First-principles data

HSEsol gives gallium(III) antimonide (GaSb) a mean atomic volume of 28.1 Å^3/atom. DFT (PBE) gives Bi2Ca (space group Cmcm, No. 63) a longitudinal elastic wave velocity of 2.78 km/s, a transverse sound speed c_T of 1.49 km/s and a T_Debye of 155 K. When it is measured, the Debye temperature is 157 K (orthorhombic ZrSi2 type, single crystal, calorimetric, low-temperature specific heat in 500 Oe). HISS predicts that tetragonal AISe (on the r2SCAN+rVV10 structure) has a computed smallest valence-to-conduction band separation at the same k-point of 1.31 eV. Experiment gives it a band gap of 1.24 eV (chalcopyrite). LAK gives potassium lutetium double tungstate (KLuW2O8) (space group C2/c, No. 15) a ΔH_f of -2.83 eV/atom. r2SCAN+rVV10, corrected for spin-orbit coupling gives RbAuI3 (space group C2/m) a computed smallest valence-to-conduction band separation at the same k-point of 0.61 eV. HSE06+D3 predicts that C15 Rh2Gd has a mean atomic volume of 16.8 Å^3/atom. rVV10 gives Pd2Si (space group P-62m) a magnetic moment of 0.00 μ_B/atom. OFR2 gives Zr2Ag (space group I4/mmm) a mean atomic volume of 20.9 Å^3/atom. Experiment gives it a volume of 21.08 Å³/atom (diffraction). r2SCAN+D4 predicts that calcite-type cadmium(II) carbonate has a rigidity modulus μ of the isotropic aggregate of 36.4 GPa, an isotropic Young's modulus of 98.4 GPa, an aggregate Poisson's ratio of 0.350, a C11 of 198 GPa, a C12 of 104 GPa and a C13 of 84.2 GPa. hybrid DFT (HSE06) gives xenotime erbium(III) phosphate (remark: 4f levels left out) a computed smallest valence-to-conduction band separation at the same k-point of 8.08 eV. PBE0 gives β-BiKSe2 a mean atomic volume of 30.4 Å^3/atom. When it is measured, the volume is 30.22 Å³/atom (298 K, diffraction). revPBE+D3 predicts that K2Ce(PO4)2 (space group I41/amd) has a computed band gap E_g of 1.52 eV. As measured, K2Ce(PO4)2 (P21/c) has a band gap of 2.46 eV (optical absorption).